Calculated properties

hybrid DFT (HSE06) predicts that Sn4Mg3GeO8 in Pm (under an applied pressure of 4.5 GPa) has a computed energy band gap of 0.70 eV.
OFR2 gives PbHgSSe in P2/m (remark: doubtful: it includes the strain energy of another functional's geometry) an E_f of -0.34 eV per atom.
SevenNet-0+D3(BJ) (machine-learned potential) predicts that Bi8Te3 (bismuth telluride) in R-3m (-2% [0001] uniaxial strain) has an atomic volume of 33.9 Å^3/atom.
BEEF-vdW gives CoSi4O10 in P4/ncc an E_f of -2.30 eV per atom.
SevenNet-l3i5 (machine-learned potential) predicts that HgCdSeTe in Pmn21 has a lowest zone-center optical phonon frequency (negative if imaginary) of 19.73 cm^-1.
DFT (r2SCAN) predicts that AgBa2SbO6 in I4/m (+2.4% [001] uniaxial strain) has an atomic volume of 14.8 Å^3/atom.
BLYP gives AlScGa4Y2N8 in Amm2 (under uniaxial strain of -3% in the [001] direction, other dimensions fixed) a computed Eg (direct) of 2.025 eV.
SevenNet-0 (machine-learned potential) gives AgSn2Se3 in Immm (+1% biaxial strain in the (001) plane) an atomic volume of 25.4 Å^3/atom.
DFT (r2SCAN) predicts that WAlO4 (tungsten aluminum oxide) in Immm (under an applied pressure of 20 GPa) (remark: doubtful: the cells may differ in a second way, such as a distortion that only some of them made, so their differences needn't come from the stated change) has a maximum first-shell bond length around tungsten of 2.030 angstrom and a change in cell volume of -7.373 %.
PBEsol+DMFT predicts that intermetallic HfCoGa2 in Cmcm has a long-time d-shell moment in the paramagnet (maximum over sites) of 0.131 μB, a largest equal-time local magnetic moment of any d shell of 1.396 μB and a quasiparticle mass enhancement of 1.204.
r2SCAN+D3(BJ)-ATM predicts that C12H4I4O2S4 in P-1 has an atomic volume of 17.1 Å^3/atom. Experiment gives it a volume of 17.76 Å³/atom (300 K, diffraction).
DFT (PBEsol) gives LiBaSeF in P4/nmm (remark: without LO-TO splitting) a highest optical phonon frequency at Γ of 402 cm^-1.
DFT (r2SCAN) gives intermetallic Co5Ag3 in Pmm2 an E_f of 0.37 eV per atom.
DFT (PBEsol) predicts that intermetallic Sc2FeGa4Sn2 in I4/mmm (ε_biax = -0.75% in the (001) plane) has a total energy per atom referenced to zero strain of 1.268 meV/atom and an average in-plane normal stress (+ tensile, − compressive) of -1.379 GPa.
HSE06+D3(BJ) predicts that NbZr2Te3SSe2 in Cm has a N(E) within ~0.2 eV of EF of 0.306 states/eV per atom.
DFT (r2SCAN) gives CoSr2N2O8 in C2/m a minimum first-shell distance around O of 1.327 angstrom and a maximum first-shell bond length around oxygen of 1.427 angstrom.
DFT (PBEsol) gives Mg2CuHg3O6 (magnesium copper mercury oxide) in C2/m an atomic volume of 13.1 Å^3/atom.
vdW-DF3-opt1 predicts that intermetallic La2CuAu3Sn4 in P-4m2 (ε_biax = +1.6% in the (110) plane) has a N(E) within ~0.2 eV of EF of 0.403 states/eV per atom.
DFT (r2SCAN) predicts that CaCrF6 (calcium chromium fluoride) in R-3 has a largest local spin magnetic moment μ_spin of 1.724 μB.
PBEsol+DMFT gives V in P6_3/mmc a long-time d-shell moment in the paramagnet (maximum over sites) of 0.317 μB, a largest equal-time local magnetic moment of any d shell of 1.929 μB and a quasiparticle mass enhancement of 1.345.
r2SCAN+D3(BJ) gives CsK2Au3Sb2 (cesium potassium gold antimonide) in R-3m an atomic volume of 31.2 Å^3/atom.
AM05 gives Cu3Ge in P63/mmc a N(E) within ~0.2 eV of EF of 0.261 states/eV per atom.
DFT (PBEsol) gives intermetallic Cu5Ga in Cmmm a Debye temperature from elastic constants of 340.3 K.
DFT (r2SCAN) predicts that FePtF6 (iron platinum fluoride) in R-3 has a calculated density of 5.986 g/cm^3, a mean nearest-neighbour distance of 1.963 angstrom, a unit cell dimension a of 5.017 angstrom, a c-axis length of 13.93 angstrom and a mean bond length between the Pt site and its 6 nearest neighbours of 2.019 angstrom.